Simulation summary

CdBiS2Br(100) surface (#12), 13.3 Å slab
functional: PBEsol
computed Eg (direct): 0.890 eV

Sc5AlN6(100) surface (#12), 13.2 Å slab
functional: HSE06+D3(BJ)
computed Eg (direct): 1.120 eV

wurtzite magnesia (#186)
functional: PBE
computed Eg (direct): 3.411 eV
measured: MgO (magnesia, Fm-3m): band gap = 7.8 eV

SiO2, (100) film, about 13 Å thick
functional: r²SCAN
computed Eg (direct): 5.361 eV

Bi2SSeTe (R3m), sheet, 2 layers
functional: HSE06@PBE
computed Eg (direct): 0.855 eV

Mg2ZnO3(010) surface (#71), 8.5 Å slab
functional: PBEsol+D3(BJ)
computed Eg (direct): 2.554 eV

InGa5Te6 (#8), two-dimensional crystal, 1L
functional: PBE0@PBE
computed Eg (direct): 3.070 eV

cubic double perovskite barium yttrium niobate(110) surface, 6.0 Å slab
functional: PW91
computed Eg (direct): 2.725 eV
measured: bulk Ba2YNbO6 (Fm-3m): band gap = 3.8 eV (powder, diffuse reflectance)

disilicon dinitride oxide (Si2N2O), (110) slab, ~9 Å thick, outermost N replaced by P
functional: PBEsol
computed Eg (direct): 1.953 eV

Ga2AlAs3(010) surface (#44), 6.1 Å slab
functional: BLYP+D3(BJ)
computed Eg (direct): 0.918 eV

α-platinum(IV) oxide (#164)
functional: HSE06@PBE
computed Eg (direct): 3.437 eV

antifluorite lithia(111) surface, 5.3 Å slab
functional: HSE06@PBE
computed Eg (direct): 4.242 eV

Ga4PAs3 (#8)
functional: HSE06@PBE
computed Eg (direct): 1.204 eV
measured: Ga4PAs3 (alloy, F-43m): band gap = 1.72 eV (film, photoluminescence)

AlGaN2 (#156)
functional: HSE06@PBE
computed Eg (direct): 3.986 eV

brookite titania(010) surface, 4.6 Å slab
functional: PBE
computed Eg (direct): 3.392 eV
measured: bulk TiO2 (brookite, Pbca): band gap = 3.2 eV

tungsten sulfide selenide (WSeS) (#12), two-dimensional crystal, 2-layer slab
functional: PBE0@PBE
computed Eg (direct): 2.675 eV
measured: WSeS (alloy, P63/mmc): optical gap = 1.77 eV (1 layer, micro-photoluminescence peak)